With PBE0, we obtain for CuInO2 [R-3m] (keeping the ScCuO2 lattice) a theoretical smallest valence-to-conduction band gap at the same k-point of 3.874 eV.
Calculations on Al3AsSb2 [P3m1] (uniaxially strained by -1.5% along [0001]) with HSE06@PBE yield a theoretical smallest valence-to-conduction band gap at the same k-point of 1.056 eV.
Calculations on antifluorite Na2Se [Fm-3m] with WC yield a theoretical smallest valence-to-conduction band gap at the same k-point of 1.980 eV.
Calculations on zinc-blende BeS [F-43m] (+0.8% uniaxial strain along [111]) with DFT-PBEsol yield a theoretical smallest valence-to-conduction band gap at the same k-point of 5.424 eV.
With DFT-HSE06, we obtain for Li2O [Fm-3m] (ε_biax = +2% in the (001) plane, all other strains zero) a theoretical smallest valence-to-conduction band gap at the same k-point of 6.773 eV.
Calculations on B2 ClRb (keeping the CsCl lattice) with DFT-PBE yield a theoretical smallest valence-to-conduction band gap at the same k-point of 4.311 eV. Experiment gives unstrained ClRb (rocksalt, Fm-3m) a band gap of 8.2 eV (80 K, direct, Γ15(3/2)-Γ1 interband threshold, optical absorption).
With DFT-PBEsol, we obtain for ZnTe [F-43m] a theoretical smallest valence-to-conduction band gap at the same k-point of 1.236 eV. Experimentally, it has a band gap of 2.25 eV (zinc blende).
With r2SCAN+rVV10, we obtain for orthorhombic S2Si ((100) in-plane biaxial strain of +1.2%) a theoretical smallest valence-to-conduction band gap at the same k-point of 3.400 eV.
Calculations on half-Heusler CoSbTi [F-43m] with B3LYP yield a theoretical smallest valence-to-conduction band gap at the same k-point of 2.908 eV.
Calculations on half-Heusler PdSbSc (P = 3 GPa) with DFT-HSE06 yield a theoretical smallest valence-to-conduction band gap at the same k-point of 1.582 eV.
With HSE06@PBE, we obtain for ordered In0.5Ga0.5N [P-4m2] (ε_biax = +2% in the (110) plane, all other strains zero) a theoretical smallest valence-to-conduction band gap at the same k-point of 1.067 eV. When In0.5Ga0.5N (alloy, wurtzite, P63mc) is measured, the band gap is 1.75 eV (film, 295 K, optical absorption).
Calculations on SrBr2 [Fm-3m] (on the lattice of SrCl2) with PBE0@PBE yield a theoretical smallest valence-to-conduction band gap at the same k-point of 6.103 eV.